paraelectric lithium tantalate by PBEsol -> calculated smallest direct gap 3.279 eV [experimental value: LiTaO3 (R3c): smallest direct gap = 4.9 eV (298 K)]
Sr<sub>2</sub>MgOsO<sub>6</sub> in Fm-3m, +6.75% shear strain between [110] and [001] by PET-OMat-S (machine-learned potential) -> energy relative to the unstrained cell 7.387 meV/atom, shear stress 4.458 GPa
ordered Hg<sub>0.5</sub>Zn<sub>0.5</sub>Se in P3m1 by MACE-MPA-0 (machine-learned potential) (remark: without LO-TO splitting) -> highest zone-center phonon frequency 187 cm⁻¹
HfZrSSe<sub>3</sub> in P3m1 by PBE+D3(BJ) -> calculated smallest direct gap 0.921 eV
MnCoNi6 in P4/mmm, +2% uniaxial strain along [001] by MACE-MPA-0 (machine-learned potential) -> energy relative to the unstrained cell 2.689 meV/atom, uniaxial stress, positive in tension 3.969 GPa
HfSiC<sub>2</sub> in P3m1 by PET-MAD-S 1.6 (machine-learned potential) -> volume 13.1 Å³ per atom
kesterite copper zinc germanium selenide, -2% uniaxial strain along [110] by PBEsol -> lattice constant c 11.21 Å, density 5.655 g/cm³, mean distance to the nearest neighbour 2.385 Å, shortest distance from Zn to its first shell of neighbours 2.430 Å, longest distance from Zn to its first shell of neighbours 2.436 Å, mean transverse strain 0.620 % [experimental value: unstrained Cu2ZnGeSe4 (tetragonal): density = 5.54 g/cm³ (calculated from lattice parameters); unstrained Cu2ZnGeSe4 (I-4): a = 5.607, c = 11.04 Å (powder XRD)]
In<sub>2</sub>AlAs<sub>3</sub> in Cc, +2% biaxial strain in the (010) plane, other dimensions held by PBEsol -> energy relative to the unstrained cell 9.036 meV/atom, mean in-plane stress, positive in tension 2.658 GPa
ordered Ge<sub>0.5</sub>Si<sub>0.5</sub>O<sub>2</sub> in Cc by PBE -> density 2.395 g/cm³, mean distance to the nearest neighbour 1.683 Å, lattice constant a 9.922 Å, lattice constant b 10.54 Å, lattice constant c 9.849 Å, β of the conventional cell 117.5 °
RbAgF<sub>3</sub> in Pm-3m, started as I4/mcm by SevenNet-0 (machine-learned potential) -> Poisson's ratio (Hill average) 0.362, longitudinal speed of sound in a polycrystal 3.503 km/s, transverse speed of sound in a polycrystal 1.627 km/s, elastic Debye temperature 210.5 K
ordered CdS<sub>0.875</sub>Se<sub>0.125</sub> in P3m1, +4.5% uniaxial strain along [1-100] by HSE06+D3(BJ) -> calculated smallest direct gap 1.720 eV
InScAl2N4 in Cm by PBEsol -> density 4.461 g/cm³, mean distance to the nearest neighbour 1.944 Å, lattice constant a 12.17 Å, lattice constant b 3.295 Å, lattice constant c 5.652 Å, β of the conventional cell 117.6 °
ZrTi4V2N7 in R3m by r2SCAN (remark: doubtful: it includes the strain energy of another functional's geometry) -> formation energy -1.68 eV per atom
HfSiO<sub>4</sub> (hafnium silicate) in P-4m2, at 5 GPa by PBE0@PBE -> calculated smallest direct gap 4.850 eV
Y5Pb3 in P63/mcm, +1% biaxial strain in the (10-10) plane by r2SCAN -> lattice constant c 6.727 Å, density 7.416 g/cm³, mean distance to the nearest neighbour 3.140 Å, shortest distance from Y to its first shell of neighbours 3.094 Å, longest distance from Y to its first shell of neighbours 4.001 Å, strain normal to the (10-10) plane -0.504 %
GaAlNAs in P3m1, -0.75% uniaxial strain along [0001] by PBE -> mean transverse strain 0.175 %